Crystal	Space group	System	Theory	Result	observed
SnTi2Ba3O9	Cmm2	+2.4% uniaxial strain along [010]	RPBE	strain energy 5.650 meV atom⁻¹; uniaxial stress σ (positive in tension) 5.117 GPa	-
Hf2SSe3	P3m1	+2.4% uniaxial strain along [11-20], other dimensions held	HSE	calculated bandgap energy 1.2 eV	unstrained Hf2SSe3 (alloy, P-3m1): band gap = 1.35 eV (300 K, optical absorption edge)
Li2GaAlO4	C2/m	+3% biaxial strain in the (001) plane, other dimensions held	GGA-PBEsol	strain energy 14.17 meV atom⁻¹; average in-plane normal stress (+ tensile, − compressive) 8.227 GPa	-
zinc-blende GaN	F-43m	-	GGA-PBE	volume per atom 12 Å³ per atom	GaN (P63mc): volume = 11.52 Å³/atom (diffraction)